DFT results

Compound  Symmetry  System  Functional  Remark  Result  lab value
YAgCuIn  F-43m  neutral point defect Cu_Y, supercell size: 32 atoms  r2SCAN meta-GGA  -  mean radial shift ⟨Δr⟩ of the defect's first neighbours (negative if inward) -0.395 Å; maximum host-atom displacement 0.408 Å  -
ScRu2P2  I4/mmm  (100) surface, 6.0 Å film  HSE06 hybrid DFT  -  computed band gap 0.0 eV  -
Tl2Pt2O7  Fd-3m  Pb substituting for Tl, 1 in 8  r2SCAN meta-GGA  -  substitution energy -0.2 eV  -
VPd2NiGe2  P-4m2  -  r2SCAN meta-GGA  -  a 3.625 Å; unit cell dimension c 6.622 Å  -
paratellurite (tellurium dioxide)  -  point defect W_Te, substituted fraction x = 1/8  HSE06 hybrid DFT  doubtful  substitution energy -0.9 eV  -
ordered Mg0.4Zn0.6S0.6Te0.4  R3m  neutral point defect V_S (site 1 of 3), supercell size: 30 atoms  GW (G0W0 from PBEsol)  -  computed largest eigenvalue gap in the neighborhood of the Fermi level 1.406 eV; computed energy gap between occupied and unoccupied states 1.406 eV  -
Sc4Rh3Cu  P4/mmm  (110) surface, 4.5 Å film  r2SCAN meta-GGA  -  N(E) within ~0.2 eV of EF 0.505 states/eV per atom  -
HfZr5N3  Cmmm  neutral point defect V_Hf, supercell size: 36 atoms  DFT (PBEsol)  -  N(E) within ~0.4 eV of EF 0.581 states/eV per atom  -
Ge2SiC  Pm  neutral point defect V_C (site 1 of 3), pure-element reservoirs, 24-atom supercell  MACE-MPA-0 (machine-learned potential)  -  formation energy E_f 0.0 eV  -
Ca3Cu2O5  Immm  neutral point defect V_Cu, supercell size: 50 atoms  HSE06 hybrid DFT  -  N(E) within ~0.4 eV of EF 0.120 states/eV per atom  -
ordered Mg0.5Cd0.5O  I-42d  neutral point defect V_O, supercell size: 32 atoms  HSE06 hybrid DFT  -  mean radial shift ⟨Δr⟩ of the defect's first neighbours (negative if inward) -0.051 Å; maximum host-atom displacement 0.307 Å  -
Ti3WRu2  -  (110)-oriented slab, ca. 9 Å thick, outermost ruthenium exchanged for cobalt  vdW-DF-cx  -  N(E) within ~0.2 eV of EF 1.160 states/eV per atom; largest single-site spin moment (m_max) 0.002 μB  -
NaCr5Se8  C2/m  neutral point defect V_Se (site 1 of 4), supercell size: 28 atoms  N12-SX  -  computed energy gap between occupied and unoccupied states 0.464 eV; M_tot per cell 30 μB; largest single-site spin moment (m_max) 3.238 μB  -
V2Nb3Ta2C7  R3m  -  SevenNet-0 (machine-learned potential)  -  bulk modulus B0 301 GPa  -
YCo3Ir2  P6/mmm  -  MACE-MPA-0 (machine-learned potential)  -  average volume per atom 15 Å3/atom  -
ScAuAgGa(110) surface  F-43m  9.2 Å thick film  DFT (PBEsol)  -  work function φ 4.1 eV  -
Ca3SnF2  Cmcm  point defect Cd_Ca (4-fold site), substituted fraction x = 1/12  r2SCAN meta-GGA  -  substitution energy 2.6 eV  -
ordered HfSn0.5Ge0.5O4  P2/m  neutral point defect H_i, supercell size: 24 atoms  r2SCAN meta-GGA  -  maximum host-atom displacement 0.204 Å  -
Co21Ga2B6  Fm-3m  C substituting for B, 1 in 6  HSE06 hybrid DFT  doubtful: it includes the strain energy of another functional's geometry  substitution energy 0.4 eV  -
MgCd3Zn2S6  -  (10-10)-oriented slab, ~12 Å thick ({11-20} of the parent hexagonal lattice), outermost S replaced by O  HSE06 hybrid DFT  -  electron affinity 3.5 eV  -
Fe3Sn  P6_3/mmc  -  MACE-MPA-0 (machine-learned potential)  -  average volume per atom 14 Å3/atom  volume = 13.98 Å³/atom (diffraction)
Ti  P6/mmm  Ag substituting for Ti (14-fold site), 1 in 36  DFT (PBEsol)  doubtful: the average over energy may be far from the value at the Fermi level itself, and can even change the other way  N(E) within ~0.4 eV of EF 1.155 states/eV per atom  -
Ti4TaV3C4  R3m  point defect Zr_Ti (site 2 of 2), substituted fraction x = 1/8  r²SCAN+SOC  -  N(E) within ~0.4 eV of EF 0.738 states/eV per atom  -
ordered In0.75Ga0.25Se0.75S0.25  P1  -  PBE0  -  computed band gap 2.1 eV  -